First-principles data

samarium (No. 194) / SevenNet-l3i5 (machine-learned potential) / V/N: 34.3 A^3/atom; vs expt.: volume 33.79 Å³/atom (diffraction)
Cd<sub>2</sub>TeSe (No. 115) / PBE+D3(BJ) / V/N: 32.0 A^3/atom
BaNi<sub>2</sub>P<sub>2</sub> (No. 139) / DFT (PBE) / V/N: 18.7 A^3/atom
WIrO<sub>4</sub> (No. 14) / DFT (PBEsol) / V/N: 11.1 A^3/atom
SrCa<sub>4</sub>La<sub>3</sub> (No. 229) / DFT (PBE) / V/N: 40.3 A^3/atom
hafnium titanate (No. 12) / r²SCAN+rVV10 / V/N: 12.7 A^3/atom
GeSi<sub>2</sub>O<sub>6</sub> (No. 21) / r2SCAN meta-GGA / V/N: 14.5 A^3/atom
cubic K2PtBr6 (Fm-3m) / DFT (PBE) / V/N: 32.8 A^3/atom; vs expt.: volume 30.80 Å³/atom (diffraction)
MgAg (Pm-3m) / EAM (force field) / V/N: 19.7 A^3/atom; vs expt.: volume 18.00 Å³/atom (diffraction)
InGaAlN<sub>3</sub> (No. 156) / DFT (PBE) / V/N: 12.8 A^3/atom
Ge<sub>5</sub>Sn (No. 119) / DFT (PBEsol) / V/N: 24.8 A^3/atom
Al<sub>7</sub>P<sub>3</sub>SbAs<sub>3</sub> (No. 1) / DFT (PBE) / V/N: 23.1 A^3/atom
Sc<sub>2</sub>GaAlO<sub>6</sub> (No. 146) / DFT (PBE) / V/N: 10.5 A^3/atom
wolframite-type scandium niobate (No. 13) / RPBE / V/N: 12.2 A^3/atom
BVS<sub>4</sub> (No. 82) / DFT (PBEsol) / V/N: 19.3 A^3/atom
Ba<sub>2</sub>SrPbO (No. 123) / MACE-MPA-0 (machine-learned potential) / V/N: 32.1 A^3/atom
Sr2PbTiO6 (I4/m) / DFT (PBEsol) / V/N: 13.1 A^3/atom
Hf<sub>2</sub>TiN<sub>3</sub> (No. 12) / DFT (PBEsol) / V/N: 10.8 A^3/atom
CaMgSi (F-43m) / DFT-LDA / V/N: 24.5 A^3/atom; vs expt.: CaMgSi (Pnma): volume 22.68 Å³/atom (100 K, diffraction)
BaCa2NSb (P4/mmm) / MACE-MPA-0+D3(BJ) (machine-learned potential) / V/N: 25.8 A^3/atom
GeSiN<sub>2</sub>S (No. 8) / MACE-MPA-0 (machine-learned potential) / V/N: 15.0 A^3/atom
Mg3BeO4 (Cm) / MACE-MPA-0 (machine-learned potential) / V/N: 10.9 A^3/atom
ZrNiSi<sub>2</sub> (No. 31) / DFT (PBE) / V/N: 14.5 A^3/atom
AgBiAsCl (No. 160) / DFT-LDA / V/N: 23.3 A^3/atom